DFT results

crystal	space group	case	functional	result	lab value
Ba2Zr2N5	P4/mmm	-	r2SCAN	lattice parameter along the a axis 4.184 Å; lattice constant c 9.084 Å; crystal density 5.505 g cm⁻³; average nearest-neighbour interatomic distance 2.290 Å	-
Sn5STe4	R-3m	at 4 GPa	r2SCAN	lattice parameter along the a axis 4.328 Å; lattice constant c 52.55 Å; crystal density 6.638 g cm⁻³; average nearest-neighbour interatomic distance 3.033 Å; minimum first-shell coordination distance d_min of S 2.884 Å; longest S bond length in the first coordination shell 2.884 Å	-
Ge2S3	Pnma, no. 62	-	r2SCAN+rVV10	lattice parameter along the a axis 8.728 Å; lattice parameter b 3.470 Å; lattice constant c 13.62 Å; crystal density 3.888 g cm⁻³; average nearest-neighbour interatomic distance 2.390 Å	-
Cs2TlScCl6	P4/mmm	-	r2SCAN	lattice parameter along the a axis 5.506 Å; lattice constant c 11.10 Å; crystal density 3.592 g cm⁻³; average nearest-neighbour interatomic distance 2.827 Å	-
Sc2S3	Fddd	-0.8% uniaxial strain along [001]	HSE06	lattice parameter along the a axis 7.439 Å; lattice parameter b 10.42 Å; lattice constant c 21.91 Å; crystal density 2.910 g cm⁻³; average nearest-neighbour interatomic distance 2.555 Å; minimum first-shell coordination distance d_min of Sc 2.553 Å	unstrained Sc2S3 (orthorhombic, Fddd): density 2.91 g/cm³ (298 K)
Rb2BaSn2Se4	C2/m, no. 12	-	HSE06	lattice parameter along the a axis 18.64 Å; lattice parameter b 4.310 Å; lattice constant c 8.905 Å; crystal density 4.508 g cm⁻³; average nearest-neighbour interatomic distance 2.927 Å; angle between the a and c axes of the conventional cell 117.5 deg	-
CO2	P42/mnm, no. 136	at 2 GPa	HSE06+D3	lattice parameter along the a axis 4.089 Å; crystal density 1.894 g cm⁻³; average nearest-neighbour interatomic distance 1.161 Å; minimum first-shell coordination distance d_min of O 1.161 Å; longest O bond length in the first coordination shell 1.161 Å; relative volume variation -14.88 %	CO2 (cubic, Pa-3) at ambient pressure: density 1.56 g/cm³ (194 K)
C10H10Br4	P21/c	-	r2SCAN+D3(BJ)	lattice parameter along the a axis 6.815 Å; lattice parameter b 9.915 Å; lattice constant c 9.074 Å; crystal density 2.505 g cm⁻³; average nearest-neighbour interatomic distance 1.288 Å; angle between the a and c axes of the conventional cell 103.4 deg	a = 6.97, b = 9.88, c = 9.235 Å (single crystal, 298 K, single-crystal X-ray diffraction, on the paper's own axes)
BaAg2Pd	Cmcm	+0.8% biaxial strain in the (100) plane	r2SCAN	lattice parameter along the a axis 4.498 Å; lattice parameter b 11.13 Å; lattice constant c 8.048 Å; crystal density 7.574 g cm⁻³; average nearest-neighbour interatomic distance 2.843 Å; minimum first-shell coordination distance d_min of Pd 2.756 Å	-
BaMgAg2Al	I-4m2, no. 119	+1% uniaxial strain along [110]	r2SCAN	lattice parameter along the a axis 4.540 Å; lattice constant c 12.15 Å; crystal density 5.363 g cm⁻³; average nearest-neighbour interatomic distance 2.898 Å; minimum first-shell coordination distance d_min of Ag 2.742 Å; longest Ag bond length in the first coordination shell 2.998 Å	-
HfPt2Se4Te2	Cm, no. 8	+2% biaxial strain in the (001) plane	r2SCAN+D3(BJ)	lattice parameter along the a axis 19.47 Å; lattice parameter b 3.881 Å; lattice constant c 5.888 Å; crystal density 8.508 g cm⁻³; average nearest-neighbour interatomic distance 2.595 Å; minimum first-shell coordination distance d_min of Te 2.639 Å	-
Ag3NbO4	I-42m, no. 121	-	r2SCAN	lattice parameter along the a axis 5.087 Å; lattice constant c 10.09 Å; crystal density 6.113 g cm⁻³; average nearest-neighbour interatomic distance 2.036 Å	-
SnSeO	P31	+0.5% biaxial strain in the (0001) plane	r2SCAN	lattice parameter along the a axis 6.201 Å; lattice constant c 6.897 Å; crystal density 4.636 g cm⁻³; average nearest-neighbour interatomic distance 2.147 Å; minimum first-shell coordination distance d_min of Sn 1.960 Å; longest Sn bond length in the first coordination shell 1.977 Å	-
hcp Kr	-	at 1.5 GPa	HSE06+D3	lattice parameter along the a axis 3.840 Å; lattice constant c 6.290 Å; crystal density 3.465 g cm⁻³; average nearest-neighbour interatomic distance 3.840 Å; average distance from the Kr site to its 12 nearest neighbors 3.844 Å	Kr (fcc, Fm-3m) at ambient pressure: density 3000 kg/m³
BiNbO4	Cmc21, no. 36	-	r2SCAN	lattice parameter along the a axis 3.916 Å; lattice parameter b 15.09 Å; lattice constant c 5.635 Å; crystal density 7.297 g cm⁻³; average nearest-neighbour interatomic distance 2.013 Å	BiNbO4 (phase not stated): density 7.297 g/cm³ (from XRD lattice parameters)
Al3B5N8	P-6m2	at 8 GPa	r2SCAN+D3(BJ)	lattice parameter along the a axis 2.729 Å; lattice constant c 23.82 Å; crystal density 2.670 g cm⁻³; average nearest-neighbour interatomic distance 1.592 Å; minimum first-shell coordination distance d_min of B 1.576 Å; longest B bond length in the first coordination shell 1.576 Å	-
CdSn2O2Cl2	C2/m	-	r2SCAN+rVV10	lattice parameter along the a axis 12.55 Å; lattice parameter b 3.650 Å; lattice constant c 7.990 Å; crystal density 5.090 g cm⁻³; average nearest-neighbour interatomic distance 2.319 Å; angle between the a and c axes of the conventional cell 126.2 deg	-
Ag3CuSe2	R32	-	r2SCAN	lattice parameter along the a axis 7.270 Å; lattice constant c 8.342 Å; crystal density 7.111 g cm⁻³; average nearest-neighbour interatomic distance 2.511 Å; minimum first-shell coordination distance d_min of Se 2.301 Å; longest Se bond length in the first coordination shell 2.301 Å	Ag1.5Cu0.5Se (alloy, fcc, Fm-3m): density 7.95 g/cm³ (523 K, X-ray diffraction)
V4Mo3Ru	P4/mmm, no. 123	-	r2SCAN	lattice parameter along the a axis 3.040 Å; lattice constant c 12.22 Å; crystal density 8.712 g cm⁻³; average nearest-neighbour interatomic distance 2.635 Å	-
CuAgSb2S4	Pmn21	-	r2SCAN	lattice parameter along the a axis 3.835 Å; lattice parameter b 6.198 Å; lattice constant c 15.06 Å; crystal density 5.041 g cm⁻³; average nearest-neighbour interatomic distance 2.378 Å	-
Sr3Sc2O7	I4/mmm, no. 139	+0.75% biaxial strain in the (001) plane	r2SCAN	lattice parameter along the a axis 4.131 Å; lattice constant c 20.72 Å; crystal density 4.365 g cm⁻³; average nearest-neighbour interatomic distance 2.198 Å; minimum first-shell coordination distance d_min of O 2.064 Å; longest O bond length in the first coordination shell 2.089 Å	-
Ga2SeSTe	Cc, no. 9	-	r2SCAN	lattice parameter along the a axis 10.25 Å; lattice parameter b 10.20 Å; lattice constant c 7.212 Å; crystal density 4.564 g cm⁻³; average nearest-neighbour interatomic distance 2.387 Å; angle between the a and c axes of the conventional cell 133.2 deg	-
C10H10Cl4N2Pt	C2/m, no. 12	at 1 GPa	r2SCAN+D3(BJ)	lattice parameter along the a axis 9.923 Å; lattice parameter b 11.55 Å; lattice constant c 6.666 Å; crystal density 2.788 g cm⁻³; average nearest-neighbour interatomic distance 1.322 Å; minimum first-shell coordination distance d_min of Cl 2.302 Å	C10H10Cl4N2Pt (C2/m): b = 11.695 Å (single crystal, 173 K, single-crystal X-ray diffraction, on the paper's own axes)
CsRbH2	P4/mmm, no. 123	+1.2% biaxial strain in the (110) plane	PBEsol	lattice parameter along the a axis 3.642 Å; lattice constant c 7.361 Å; crystal density 3.749 g cm⁻³; average nearest-neighbour interatomic distance 3.127 Å; minimum first-shell coordination distance d_min of Cs 3.185 Å; longest Cs bond length in the first coordination shell 3.223 Å	-